According to DFT-r2SCAN, MgScCu2 in Fm-3m has an electron-phonon resistivity at 300 K of 14 uOhm cm.
At the DFT-PBEsol level, ScAuGe in P63mc (remark: doubtful) shows an electron-phonon resistivity at 300 K of 51 uOhm cm. Measurements on it find a resistivity of 60 μΩ cm (polycrystal, 300 K).
According to DFT-PBEsol, Zr3IrCuNiAl3 in P-6 has an electron-phonon resistivity at 300 K of 51 uOhm cm.
According to DFT-PBEsol, hexagonal TiB2 (remark: doubtful: two programs disagree under PBEsol) has an electron-phonon resistivity at 300 K of 6 uOhm cm. In the lab, it shows a resistivity of 7 μΩ cm.
At the DFT-PBEsol level, CaMgAl in P-62m shows an electron-phonon resistivity at 300 K of 29 uOhm cm.
At the DFT-r2SCAN level, Ni6InSn in P-6m2 shows an electron-phonon resistivity at 300 K of 19 uOhm cm.
According to DFT-r2SCAN, TiVTa6 in P4/mmm has an electron-phonon resistivity at 300 K of 34 uOhm cm.
At the DFT-r2SCAN level, V6WSn in Pm-3 (at the lattice parameters of V6WGe) shows an electron-phonon resistivity at 300 K of 56 uOhm cm.
According to DFT-r2SCAN, BePd2 in I4/mmm has an electron-phonon resistivity at 300 K of 3 uOhm cm.
At the DFT-PBEsol level, GaP3 in R-3m shows an electron-phonon resistivity at 300 K of 69 uOhm cm.
At the DFT-r2SCAN level, TaRhNiCu in I-4m2 shows an electron-phonon resistivity at 300 K of 12 uOhm cm.
At the DFT-r2SCAN level, CaPdAg4 in F-43m shows an electron-phonon resistivity at 300 K of 15 uOhm cm.
According to DFT-PBEsol, Y2Cu2Zn in Immm (at the lattice parameters of Y2Pt2Zn) has an electron-phonon resistivity at 300 K of 52 uOhm cm.
According to DFT-r2SCAN, TiMoP2 in P-3m1 (remark: doubtful) has an electron-phonon resistivity at 300 K of 45 uOhm cm.
At the DFT-PBEsol level, Zr2Ta2Rh in I4/mmm shows an electron-phonon resistivity at 300 K of 34 uOhm cm.
At the DFT-PBEsol level, Mo2C in Pnnm shows an electron-phonon resistivity at 300 K of 19 uOhm cm. In experiments on Mo2C (phase not stated), the resistivity is 97 μΩ cm.